Computed values

crystal & symmetry & case & functional & result & measured \\
\hline
α-cristobalite SiO2 & P41212 & - & DD-RSH-CAM & theoretical direct gap E$_{g}$,dir 10.73 eV & SiO2 (P42/mnm): optical gap 8.75 eV (single crystal, 290 K, optical absorption threshold) \\
Li$_{2}$Mg$_{2}$Sr$_{3}$As$_{4}$ & P$\bar{3}$m1, #164 & - & r2SCAN0 & theoretical direct gap E$_{g}$,dir 2.997 eV & - \\
ordered In$_{0.125}$Ga$_{0.375}$Al$_{0.5}$As & C2, #5 & at 3 GPa & DFT-HSE06 & theoretical direct gap E$_{g}$,dir 1.782 eV; hole effective mass (harmonic mean over directions) 0.215 m₀ & - \\
C$_{16}$H$_{11}$ClO & P1, #1 & biaxial ε$_{∥}$ = -0.5%, (001) plane & PBEsol+D3 & theoretical direct gap E$_{g}$,dir 2.158 eV & - \\
ordered BaAl$_{1.5}$In$_{0.5}$O$_{4}$ & P3, #143 & - & OFR2 & theoretical direct gap E$_{g}$,dir 3.034 eV & - \\
ordered GaTe$_{0.5}$S$_{0.5}$ & R3m, #160 & -1% uniaxial strain parallel to [1$\bar{1}$00] & GW (G0W0@r2SCAN) & theoretical direct gap E$_{g}$,dir 1.704 eV & - \\
InGaO$_{3}$ & R3m, #160 & - & DFT (LDA) & theoretical direct gap E$_{g}$,dir 0.938 eV & InGaO3 (β-Ga2O3 type, C2/m): band gap 3.3 eV (approximate) \\
MgSiO3 post-perovskite & Cmcm & at 1.5 GPa & TASK & theoretical direct gap E$_{g}$,dir 7.693 eV & MgSiO3 (enstatite, Pbca) at ambient pressure: band gap 8.8 eV (300 K, normal-incidence specular reflectance) \\
AuCl$_{3}$ (gold(III) chloride) & P2$_{1}$/c, #14 & at 2 GPa & evGW0@r2SCAN & theoretical direct gap E$_{g}$,dir 3.369 eV & - \\
ordered Hf$_{0.5}$Ti$_{0.5}$NiSi & R3m, #160 & ε$_{biax}$ = -1.5% in the (0001) plane, all other strains zero & DFT-HSE06 & theoretical direct gap E$_{g}$,dir 1.532 eV; hole effective mass (harmonic mean over directions) 0.692 m₀; half-trace of the in-plane stress tensor (compression negative) -6.670 GPa & - \\
C$_{7}$H$_{5}$AtO$_{2}$ & P2$_{1}$, #4 & - & r2SCAN+D3(BJ) & theoretical direct gap E$_{g}$,dir 2.401 eV & - \\
HfBa$_{2}$STe$_{2}$Se & Immm, #71 & - & B3PW91 & theoretical direct gap E$_{g}$,dir 1.225 eV & - \\
CuAg$_{2}$AsO$_{4}$ & P1, #1 & - & DFT-r2SCAN & theoretical direct gap E$_{g}$,dir 0.763 eV & - \\
beta-lead(II) oxide & - & -0.8% uniaxial strain parallel to [001] & CAM-B3LYP & theoretical direct gap E$_{g}$,dir 6.358 eV & unstrained PbO (P4/nmm): smallest direct gap 2.84 eV (300 K, optical absorption) \\
AlRh$_{2}$Nb$_{2}$Sb & I$\bar{4}$2d, #122 & - & DFT-PBEsol & theoretical direct gap E$_{g}$,dir 0.161 eV & - \\
BeHgZn2Se4 & R3m & +2% uniaxial strain along [0001] & DFT-r2SCAN & theoretical direct gap E$_{g}$,dir 0.676 eV & - \\
SnPb$_{3}$Se$_{4}$ & C2/m, #12 & at 1 GPa & PBE0 & theoretical direct gap E$_{g}$,dir 0.885 eV & - \\
rhombohedral double perovskite TaBiBa$_{2}$O$_{6}$ & - & - & GW (G0W0@PBEsol) & theoretical direct gap E$_{g}$,dir 3.591 eV; median photon energy of the optical transitions 7.925 eV & TaBiBa2O6 (R-3): band gap 3.2 eV (film, 40 nm, optical absorption) \\
SnBrCl & Cmmm, #65 & - & HSE06@PBE & theoretical direct gap E$_{g}$,dir 2.568 eV & - \\
HfLaNO$_{2}$ & Pmma, #51 & at 2.5 GPa & HSE06@PBE & theoretical direct gap E$_{g}$,dir 2.504 eV & HfLaNO2 (Pnma) at ambient pressure: band gap 3.35 eV \\
Bi12HfO20 & I23 & +3.6% biaxial strain in the (001) plane & DFT-HSE06 & theoretical direct gap E$_{g}$,dir 3.802 eV & - \\
TiSSe & I2$_{1}$2$_{1}$2$_{1}$, #24 & - & WC & theoretical direct gap E$_{g}$,dir 1.404 eV & - \\
NaScAg2Cl6 & R3 & at 6 GPa & r2SCAN+rVV10 & theoretical direct gap E$_{g}$,dir 3.346 eV & - \\
C$_{6}$H$_{6}$N$_{4}$O$_{2}$ & P$\bar{1}$, #2 & at 4 GPa & DD-r2SCANH & theoretical direct gap E$_{g}$,dir 5.361 eV & - \\
ordered Ba$_{0.5}$Sr$_{0.5}$HfO$_{3}$ & Fm$\bar{3}$m, #225 & - & DD-PBE0 & theoretical direct gap E$_{g}$,dir 5.825 eV & - \\
SrAg2Se2 & C2/c & - & B1WC & theoretical direct gap E$_{g}$,dir 1.539 eV & - \\
C$_{8}$H$_{6}$N$_{2}$O$_{2}$Se$_{4}$ & P$\bar{1}$, #2 & biaxial ε$_{∥}$ = +0.8%, (100) plane & N12-SX & theoretical direct gap E$_{g}$,dir 1.372 eV & - \\
Be$_{4}$CsAs$_{3}$ & P4/mmm, #123 & - & PBE0-1/3 & theoretical direct gap E$_{g}$,dir 2.421 eV & - \\
HfBaSe$_{3}$ & I4/mcm, #140 & - & DFT-HSE06 & theoretical direct gap E$_{g}$,dir 1.682 eV & - \\
Mg$_{2}$GePbP$_{4}$ & I$\bar{4}$, #82 & - & DFT-HSE06 & theoretical direct gap E$_{g}$,dir 1.746 eV & - \\
SnHfPb$_{2}$O$_{6}$ & P4/mmm, #123 & - & GW (G0W0@HSE06) & theoretical direct gap E$_{g}$,dir 3.653 eV; median photon energy of the optical transitions 7.552 eV & - \\
PbCdTl$_{2}$S$_{4}$ & I$\bar{4}$2m, #121 & - & HSEsol & theoretical direct gap E$_{g}$,dir 1.426 eV; hole effective mass (harmonic mean over directions) 0.523 m₀ & - \\